DFT results

Compound & Symmetry & Case & experiment & Theory & Remark & Result \\
\hline
ferroelectric lithium tantalate & - & - & volume = 10.56 Å³/atom (diffraction) & B3LYP & - & volume 10.8 Å³ per atom \\
cubic yttrium scandium aluminum garnet & Ia-3d, No. 230 & at the r2SCAN geometry & band gap = 6.0 eV (garnet, 298 K) & PBE0 & - & theoretical band gap 6.86 eV \\
orthorhombic bixbyite manganese sesquioxide & - & - & formation enthalpy = -958 kJ/mol (orthorhombic) & r2SCANh & - & energy of formation -2.08 eV per atom \\
cubic cesium lead trichloride & Pm-3m, No. 221 & - & bulk modulus = 20.5 GPa (cubic perovskite, 323 K, adiabatic, from single-crystal constants, pulse ultrasonic elastic constants) & r2SCAN+rVV10 & - & bulk modulus 27 GPa \\
Mn2ZnAs2 & P-3m1 & - & a = 4.099, c = 6.572 Å (diffraction) & rev-vdW-DF2 & - & lattice constant a 3.909 Å; lattice constant c 6.641 Å \\
monoclinic Mn3 S12 Sb4 Sm2 & C2/m, No. 12 & - & optical gap = 1.5 eV & revPBE+D3 & D3 may have made this false; 4f levels left out & theoretical band gap 0.56 eV \\
Ba2YCu4O8 & Cmmm & - & bulk modulus = 108.4 GPa (powder, synchrotron X-ray diffraction in helium at room temperature) & HSE06+D3 & - & bulk modulus 124 GPa \\
tetragonal Cu3 Sb1 Se4 & I-42m, No. 121 & - & volume = 22.59 Å³/atom (diffraction) & r2SCANh & - & volume 22.5 Å³ per atom \\
delafossite palladium cobaltate & - & - & - & vdW-DF2 & - & energy of formation -1.13 eV per atom \\
chalcopyrite cadmium silicon phosphide & - & - & a = 5.678 Å & LDA & - & lattice constant a 5.587 Å; lattice constant c 10.457 Å \\
L12 YPd3 & Pm-3m & - & volume = 16.83 Å³/atom (diffraction) & B3LYP & - & volume 18.1 Å³ per atom \\
layered LiVO2 & - & - & - & optB86b-vdW & - & spin moment of V 1.17 μB \\